Computed values

The (101) surface plane of TiNiSi-type MnNiSi was studied in DFT (r2SCAN), where its specific surface energy equals 1.91 J/m^2.

Within rev-vdW-DF2, Li3IrPd4Cd4In4 [Fm-3m] is found to have a ΔE_f of -0.40 eV atom⁻¹.

Cs2SnTe4 [P-1] was studied in r2SCAN+rVV10, where its K_0 equals 10 GPa.

Within DFT (r2SCAN), RbHf4N5 [R-3m] is found to have a calculated density of 10.88 g cm⁻³, an energy relative to competing phases of 28 meV atom⁻¹, an E_coh of 6.69 eV atom⁻¹ and a density of states at the Fermi level of 0.16 per eV per atom.

LuWO5 [C2/c] was studied in hybrid DFT (HSE06), where its computed smallest valence-to-conduction band separation at the same k-point equals 3.15 eV, its calculated density equals 5.35 g cm⁻³ and its energy relative to competing phases equals 232 meV atom⁻¹.

Within DFT (r2SCAN), the (001) surface plane of silicon carbide [Cmc21] (remark: may be polar) is found to have a specific surface energy of 2.06 J/m^2. In the lab, SiC (hexagonal, P63mc) shows a mean surface energy of 3 J/m².

Within r2SCAN, against HSE06's band edges, a substitutional arsenic impurity at the selenium site in Be4TeSe3 [I-42m] is found to have an acceptor energy level E_A measured from the top of the valence band of 1.12 eV, a depth of the defect's deepest level from the nearer band edge of 1.12 eV, an E_peak of the acceptor emission of 1.57 eV and a classical capture barrier of 1.48 eV.

Ir6Sn5B2 [P-62m] was studied in DFT (r2SCAN), where its atomic volume equals 16.5 A^3/atom. In the lab, it shows a volume of 16.18 Å³/atom (diffraction).

The (211) surface plane of LiTaAl2 [P4/mmm] was studied in DFT (r2SCAN), where its specific surface energy equals 1.86 J/m^2.

Within DFT (r2SCAN), Fe6Au2Si [I4/mmm] is found to have a rigidity modulus of 55 GPa and a Young's modulus E of 150 GPa.

Within DFT (r2SCAN), the (10-10) surface plane of Cu6GaGe [P-6m2] is found to have a specific surface energy of 1.13 J/m^2.

Cs2Y2S3 [R-3m] was studied in r2SCAN+rVV10, where its interlayer slip barrier per unit area equals 0.11 meV/Å^2 and its sliding energy barrier (higher value if there are two interlayer gaps) equals 0.11 meV/Å^2.

Within r2SCAN+rVV10, against HSE06's band edges, a substitutional germanium impurity at the arsenic site in LiAl7As6S2 [Pbam] is found to have a depth of the defect's deepest level from the nearer band edge of 0.45 eV and a dopant acceptor ionisation energy from the valence-band edge of 0.45 eV.

Within DFT (r2SCAN), the (100) surface plane of SrAgGa6 [P4/mmm] is found to have a specific surface energy of 0.76 J/m^2.

The (100) surface plane of Pd4Se [P-421c] was studied in RPBE, where its C adsorption energy (RPBE) equals 1.40 eV.

CsBiO3 [C2/m] (nonmagnetic calculation) was studied in r2SCAN+rVV10, where its atomic volume equals 21.2 A^3/atom.